DFT results

Formula	Space group	System	Method	Remark	Result	experiment
In2GaAlN4	P3m1	-2.4% uniaxial strain along [0001]	DFT-PBEsol	-	cell parameter a 3.356 Å; cell parameter along the c axis 10.68 Å; crystallographic density D_x 6.096 g/cm³; average nearest-neighbor distance 1.979 Å; min. N–1NN distance 1.870 Å; longest N–X distance (X = first-shell neighbor) 2.164 Å	-
rhombohedral YSc2Al2N5	No. 166	-	DFT-HSE06	-	theoretical electronic band gap 1.46 eV	-
monoclinic YScTa2O8	No. 3	-	DFT-PBE	doubtful	electron band mass 1.81 mₑ	-
hexagonal ordered TaAs0.5P0.5	No. 187	-	DFT-PBEsol	-	density of states within about 0.2 eV of the Fermi energy 0.148 states/eV per atom; isotropic shear modulus μ (Hill approximation) 124.9 GPa; Young's modulus E in the Hill approximation 310.7 GPa; single-crystal elastic constant C11 288.0 GPa; single-crystal elastic constant C12 115.8 GPa; single-crystal elastic constant C13 161.3 GPa	-
orthorhombic YInB2N4	No. 47	-	PET-MAD-S 1.6 (machine-learned potential)	without LO-TO splitting	ω_max(Γ) 746 cm-1	-
β-cristobalite silicon dioxide	No. 122	biaxially strained by +1% in the (001) plane	non-SCC DFTB (tight binding)	-	volume per atom 14.3 Å³ per atom	unstrained SiO2 (P3121): volume = 12.56 Å³/atom (diffraction)
tetragonal GST124	No. 119	under 4 GPa	DFT (LDA)	-	cell parameter a 5.852 Å; cell parameter along the c axis 11.46 Å; crystallographic density D_x 6.995 g/cm³; average nearest-neighbor distance 2.872 Å; mean first-shell distance ⟨R⟩ for the Te site 2.925 Å	GeSb2Te4 (stable, layered, R-3m) at ambient pressure: density = 6.467 g/cm³ (calculated from lattice parameters)
CoZnTe2	P3m1	-1.5% biaxial strain in the (11-20) plane	DFT-PBE	doubtful	density of states within about 0.2 eV of the Fermi energy 0.549 states/eV per atom; spin polarization near E_F -15.05 %	-
BiSbS3	-	two-dimensional (2D) nanosheet	DFT (LDA)	-	electron band mass 0.14 mₑ	-
In8Te2Se5S	-	two-dimensional (2D) nanosheet, -3% in-plane uniaxial strain perpendicular to the shortest lattice vector	DFT-PBEsol	-	directional harmonic mean hole mass ⟨1/m_h*⟩⁻¹ 0.506 mₑ; elastic strain energy 4.907 meV atom⁻¹; uniaxial stress (tension positive) -1.460 N/m	-
trigonal MoWCO	No. 156	in the TaWCO lattice	DFT-PBE	-	density of states within about 0.2 eV of the Fermi energy 0.427 states/eV per atom; average band velocity magnitude at E_F 2.566 10⁵ m/s	-
NiAs-type NiTe	P63/mmc	-	vdW-DF-C09	doubtful	density of states within about 0.2 eV of the Fermi energy 0.575 states/eV per atom; average band velocity magnitude at E_F 4.847 10⁵ m/s	-
tetragonal CaPd2P2	No. 139	biaxially strained by +3% in the (001) plane	PET-OMat-S (machine-learned potential)	-	volume per atom 17.5 Å³ per atom	-
trigonal W3MoS3Se5	No. 156	biaxially strained by -1.2% in the (0001) plane	GFN1-xTB (tight binding)	-	directional harmonic mean hole mass ⟨1/m_h*⟩⁻¹ 1.873 mₑ	-
wurtzite lanthanum nitride	No. 186	-	DFT-PBEsol	-	bulk elastic modulus 92 GPa	LaN (Fm-3m): bulk modulus = 135.5 GPa (powder, high-pressure XRD)
monoclinic CdSn2Se2Te	No. 5	-	DFT-PBEsol	-	cell parameter a 7.393 Å; b 12.48 Å; cell parameter along the c axis 4.222 Å; crystallographic density D_x 6.595 g/cm³; average nearest-neighbor distance 2.886 Å	-
rhombohedral Cu3TaTe3Se	No. 160	biaxially strained by +2.4% in the (10-10) plane	PET-OMat-S+D3(BJ) (machine-learned potential)	-	elastic strain energy 5.842 meV atom⁻¹; mean in-plane stress (negative in compression) 1.510 GPa	-
ordered MoS1.5Se0.5	-	two-dimensional (2D) nanosheet, biaxial in-plane strain ε = +1.2%	MS2	doubtful	E_vac − E_CBM 4.79 eV	-
orthorhombic scandium tantalate	No. 36	-	DFT-r2SCAN	doubtful: it includes the strain energy of another functional's geometry	ΔE_f -3.36 eV/atom	-
trigonal TiSi3C4	No. 156	-	DFT (LDA)	-	ΔE_f -0.16 eV/atom	-
tetragonal BaTiO2S	No. 123	under 7.5 GPa	PBEsol+U	-	volume per atom 15.3 Å³ per atom	-
wurtzite cadmium sulphide	-	biaxially strained by +2.4% in the (11-20) plane	CHGNet 0.3.0 (machine-learned potential)	-	volume per atom 26.6 Å³ per atom	unstrained CdS (P63mc): volume = 25.12 Å³/atom (diffraction)
Heusler Ru2TiSn	No. 225	-	MACE-MPA-0 (machine-learned potential)	-	polycrystalline longitudinal elastic wave velocity v_l 6.267 km s⁻¹; polycrystalline shear wave velocity 3.444 km s⁻¹; θ_D from the mean sound velocity 460.7 K	-
ScInN2	P4/mmm	+2.25% shear strain between [100] and [001]	GW (G₀W₀@PBE)	-	theoretical minimum direct energy gap 1.414 eV	-